DFT results

At the GGA-PBEsol level, a two-dimensional crystal of GeSe2 shows an average nearest-neighbor distance of 2.554 Å, a thickness between the outermost atoms of 3.027 Å, a lattice parameter a of 3.562 Å and an average distance from the Ge site to its 6 nearest neighbors of 2.554 Å.
At the WC level, LuLa4Sc3Si4 (C2/m) shows a DOS near EF (about ±0.4 eV) of 1.095 states/eV per atom.
At the GW (G₀W₀@PBE) level, ZrTiO4 (P21) shows a theoretical lowest direct bandgap of 4.077 eV. Measurements on ZrTiO4 (alloy, Pbcn) find a band gap of 3.65 eV (diffuse reflectance at room temperature).
At the GGA-PBEsol level, MoSiC2 (P3m1) shows a heat of formation of 0.21 eV atom⁻¹.
According to PW91, RhCo (P3m1) (P3m1 order with 12% unlike pairs) has a DOS near EF (about ±0.4 eV) of 1.272 states/eV per atom, a spin polarization ratio near the Fermi energy of -21.64 % and a maximum local spin moment of 1.731 μ_B.
According to PET-OMAD-S (machine-learned potential), Lu2Ni12P7 (P-6) has a volume per atom of 11.9 Å^3/atom.
According to GGA-PBEsol, Sr2RuSnO6 (I4/m) (+0.5% uniaxial strain along [001]) has an average transverse strain of -0.157 %.
At the GGA-PBEsol level, Ga5C3N (P6_3mc) shows a volume per atom of 12.1 Å^3/atom.
According to GGA-PBE, tau-AlMn (P4/mmm) has a net magnetization of 1.17 Bohr magnetons per atom.
At the MACE-MPA-0 (machine-learned potential) level, Pb2TiSnO6 (P4mm) (-3.6% uniaxial strain along [001], other dimensions held) shows a strain energy of 5.758 meV atom⁻¹ and an axial stress under uniaxial loading (tensile positive) of -4.310 GPa.
At the MACE-MPA-0 (machine-learned potential) level, Hf5NbC4 (P-3m1) shows a c11 of 342.1 GPa, a c12 of 103.4 GPa, a c13 of 67.01 GPa, a c33 of 287.4 GPa and a c44 of -76.63 GPa.
At the GGA-PBEsol level, HfNb2VO8 (Cmmm) (+0.8% uniaxial strain along [001]) shows a net magnetization of 0.23 Bohr magnetons per atom.
At the GGA-PBEsol level, beta′-NbRu (-2.4% uniaxial strain along [110]) shows a theoretical energy gap of 0.00 eV.
At the GGA-PBEsol level, Ga2AlP3 (Cm) shows a mass per unit volume of 3.551 g/cm^3, an average nearest-neighbor distance of 2.355 Å, a lattice parameter a of 19.95 Å, a lattice constant b of 3.843 Å, a c lattice constant of 6.326 Å and a ∠(a, c) of the conventional cell of 90.01 °.
According to GGA-PBE, GeCP2H5I3 (Amm2) has a lowest q = 0 optical phonon frequency ν_opt (minus sign if imaginary) of -745.2 cm^-1.
At the rev-vdW-DF2 level, ordered Sr0.5Ba0.5TiO3 (P4/mmm) (+1% biaxial strain in the (001) plane) shows a theoretical lowest direct bandgap of 2.017 eV. In experiments on Sr0.5Ba0.5TiO3 (alloy, Pm-3m), the smallest direct gap is 3.96 eV (film, optical transmittance).
According to MACE-MPA-0+D3(BJ) (machine-learned potential), LuGaO3 (P6_3/mmc) (-1.2% uniaxial strain along [1-100]) has a strain energy of 0.878 meV atom⁻¹ and an axial stress under uniaxial loading (tensile positive) of -1.942 GPa.
At the vdW-DF-cx level, ordered SnSSe0.5Te0.5 (P3m1) shows a DOS near EF (about ±0.2 eV) of 0.236 states/eV per atom.
At the r2SCAN+rVV10 level, ordered MgSn0.5Si0.5N2 (I-4) shows a theoretical lowest direct bandgap of 2.767 eV.
At the GGA-PBE level, Mg2Pb3Se5 (I4/mmm) (+0.8% uniaxial strain along [100]) shows a hole effective mass (harmonic mean over directions) of 0.226 m₀, a strain energy of 0.313 meV atom⁻¹ and an axial stress under uniaxial loading (tensile positive) of 0.480 GPa.
According to Stillinger-Weber (force field), Zn6S4SeTe (P3m1) has a c44 of 27.95 GPa, a polycrystalline Poisson's ratio ν (Hill average) of 0.342, a longitudinal wave speed cL in a polycrystal of 5.665 km s⁻¹, an aggregate shear-wave velocity VS of 2.779 km s⁻¹ and a Debye temperature from elastic constants of 331.5 K.
According to GFN1-xTB (tight binding), Nb2Se3 (P21/m) (-2.4% uniaxial strain along [100]) has a DOS near EF (about ±0.2 eV) of 0.946 states/eV per atom, a strain energy of 3.769 meV atom⁻¹ and an axial stress under uniaxial loading (tensile positive) of -2.785 GPa.
According to GW (G₀W₀@PBE), K2Te (Fm-3m) (+4.5% shear strain between [001] and [110]) has a theoretical energy gap of 3.90 eV.
At the PET-OMAD-S (machine-learned potential) level, CaY6Au (P-6m2) shows a lowest q = 0 optical phonon frequency ν_opt (minus sign if imaginary) of -72.88 cm^-1.